| Compound | Space group | System | Theory | Computed energy gap [eV] | measured |
|---|---|---|---|---|---|
| VRuNiGa(1 0 0) surface | I-4m2, tetragonal | 5.7 Å film | DFT (PBEsol) | 0.00 | - |
| Hf2PtSe4Te2 | Cm, monoclinic | - | HISS | 0.99 | - |
| ScOCl | Pmmn | - | HISS | 6.85 | - |
| Ni6Ge2Si(10-10) surface | P-62m, hexagonal | 5.6 Å film | r2SCAN meta-GGA | 0.00 | - |
| Sr2MgBi2(1 1 0) surface | Cmc21, orthorhombic | 18.8 Å film | HISS | 1.01 | - |
| ZnBi2F12 | P-1, triclinic | atomically thin sheet, 1 layer | GW (G0W0@r²SCAN) | 6.77 | - |
| orthorhombic NiGe | Pnma | (001) surface, 11.5 Å film | optB86b-vdW | 0.00 | - |
| ZrSe3 | P21/m | - | HSE06+D3 | 1.18 | optical gap = 1.1 eV (for indirect transitions, at room temperature, from a Tauc plot of absorption, on a single crystal) |
| CsBF4 | Pnma | (001) surface, 11.5 Å film | HISS | 10.36 | - |
| SrScAs | I4/mmm | (100) surface, 6.6 Å film | DFT (PBEsol) | 0.00 | - |
| In2AuCoSb2 | - | (11-20) thin film, about 9 Å thick (on the ordered crystal's own axes), with Ag for the outermost In | HSE06 hybrid DFT | 0.00 | - |
| Na2PtSe2(1 0 0) surface | Cmc21, orthorhombic | 5.6 Å film | r2SCAN meta-GGA | 0.00 | - |
| ZrTiAg | I4mm, tetragonal | - | v2-sregTM | 0.00 | - |
| MgPb6S7(1 0 0) surface | C2/m, monoclinic | 12.9 Å film | optB86b-vdW | 1.33 | - |
| Hf2TiNi | P4/mmm | (110) surface, 11.0 Å film | r2SCAN meta-GGA | 0.00 | - |
| RbAgS3 | C2/c, monoclinic | - | TASK | 2.34 | - |